First-principles data

r2SCAN+rVV10 predicts that WPdP2 in #194 (cell parameters taken from NiWP2) has a density of states within about 0.2 eV of the Fermi level of 0.214 states/eV per atom. HSE06 gives Mo2Si3C5 in #160 a density of states within about 0.2 eV of the Fermi level of 0.219 states/eV per atom. HSE06 predicts that ordered InP0.2Sb0.8 in #160 has a volume of 33.1 Å³/atom. PBEsol predicts that ordered W0.625Mo0.375 in #115 has a volume of 15.8 Å³/atom. PBEsol gives SbAsV2O8 in P2 a hole mass (harmonic mean over directions) of 1.543 m_e. GFN1-xTB (tight binding) gives ordered Ga0.5Al0.5P in #166 (under biaxial strain of +3% in the (0001) plane) a volume of 24.1 Å³/atom. PBEsol+D3(BJ) gives BeZn3Te4 in P-43m (-0.75% biaxial strain in the (111) plane) an energy relative to the unstrained cell of 1.050 meV/atom and a mean in-plane stress, positive in tension of -0.903 GPa. r2SCAN+D3(BJ)-ATM predicts that RbKH2F4 in #97 (P = 8 GPa) has a theoretical smallest direct gap of 8.530 eV. r2SCAN+D3(BJ) gives SnMg2SiN4 in #121 a volume of 11.9 Å³/atom. mTASK predicts that CaWO4 (calcium wolframate) in #88 has a theoretical band gap of 5.53 eV. LAK predicts that NbAlMg4O8 in #216 has a hole mass (harmonic mean over directions) of 1.860 m_e. SG4 gives ordered Cd0.25Hg0.75Te in #38 (+5.4% shear, axes [001] and [100]) an energy relative to the unstrained cell of 6.004 meV/atom and a shear stress of 1.056 GPa. r2SCAN gives ScNbSe4 in C2/m a volume of 28.2 Å³/atom. LDA predicts that Ge2PtSe5S in #8 has an electron effective mass of 0.36 m_e. LAK predicts that ordered Hf0.25Zr0.75H2 in #139 has a theoretical band gap of 0.00 eV. HSE06 gives Al3Cr in #139 (remark: not the ground state; doubtful) a lowest optical phonon at the zone centre (negative if imaginary) of 216.5 cm⁻¹. r2SCAN gives ZnHgSSe in #160 a theoretical band gap of 0.15 eV. rev-vdW-DF2 predicts that AgCu2SbTe4 in I-42m (on the lattice of AgCu2AsTe4) has a density of states within about 0.2 eV of the Fermi level of 0.313 states/eV per atom. As measured, unstrained Sn (I41/amd) has an electron–phonon coupling constant of 0.6 (by McMillan's formula, inverted McMillan formula from Tc and the Debye temperature). r2SCAN predicts that β-Sn in I41/amd (-1% biaxial strain in the (110) plane) has a lowest optical phonon at the zone centre (negative if imaginary) of 48.10 cm⁻¹, an electron-phonon coupling constant λ of 0.738 and an electrons' mean free path at 300 K of 9.279 nm. PBEsol gives Cu2ScYO2Te2 in #99 a shear modulus (Hill average) of 31.00 GPa, a Young's modulus (Hill average) of 83.09 GPa, an elastic constant C11 of 174.2 GPa, an elastic constant C12 of 50.56 GPa and an elastic constant C13 of 54.94 GPa. MS1 predicts that Mo2VSi3 in Amm2 has a density of states within about 0.2 eV of the Fermi level of 0.485 states/eV per atom. rMGGAC predicts that BeMg3N2O in #123 has an electron effective mass of 0.29 m_e. r2SCAN+rVV10 predicts that Ga2Mn2Ge in #164 has a formation energy of -0.12 eV/atom. In experiments on unstrained Pt3V (phase not stated), the ordered moment is 1 μB (for V, 1.7 K, atomically ordered). HSE06 predicts that D022 Pt3V in #139 (under biaxial strain of +3% in the (100) plane) has a density of states within about 0.2 eV of the Fermi level of 0.466 states/eV per atom, a spin polarisation near the Fermi level of 40.22 %, a largest spin moment on one atom of 1.569 μB, an energy relative to the unstrained cell of 40.70 meV/atom and a mean in-plane stress, positive in tension of 6.763 GPa. Measurements on SrAl4O7 (C2/c) find an optical gap of 5.11 eV (powder, doped with 15% Dy3+, combustion synthesis, UV absorption). PBEsol gives SrAl4O7 (strontium dialuminate) in #15 (under biaxial strain of +1% in the (001) plane) a theoretical smallest direct gap of 3.721 eV. HSE12s gives Pt3Rh in #139 a density of states within about 0.2 eV of the Fermi level of 1.284 states/eV per atom and a mean Fermi velocity of 3.867 10⁵ m/s. rSCAN gives In3Ga2AlP2As4 in P1 (remark: doubtful: it includes the strain energy of another functional's geometry) an energy of mixing from Ga5AlP2As4 and In5AlP2As4 in the R3 structure of 9.791 meV/atom. PET-OMAD-S (machine-learned potential) gives Al2Sc6CN in #225 a longitudinal speed of sound in a polycrystal of 7.969 km/s, a transverse speed of sound in a polycrystal of 4.991 km/s and an elastic Debye temperature of 632.9 K. PBEsol gives MnAuCsTe2 in #67 (cell parameters taken from CsAuHgTe2) a largest spin moment on one atom of 4.354 μB. Experimentally, unstrained AgAlSe2 (chalcopyrite, I-42d) has a band gap of 2.55 eV. M06-SX predicts that AgAlSe2 (silver aluminium diselenide) in #115 (+2.4% equibiaxial strain in (001), other strain components zero) has a theoretical smallest direct gap of 1.842 eV. PET-OMat-S (machine-learned potential) predicts that Al4PAs2Sb in I-42m (+3% uniaxial strain along [100]) has a lowest optical phonon at the zone centre (negative if imaginary) of 88.22 cm⁻¹, a mean lattice thermal conductivity at 300 K of 29.95 W/(m K), a lattice thermal conductivity across the c axis at 300 K of 31.23 W/(m K), a lattice thermal conductivity along the c axis at 300 K of 27.39 W/(m K) and a mean lattice thermal conductivity at 300 K with a single isotope of each element of 30.32 W/(m K). LDA gives AlLiCs2Cl6 in #225 (remark: without LO-TO splitting) a highest zone-center phonon of 352 cm-1.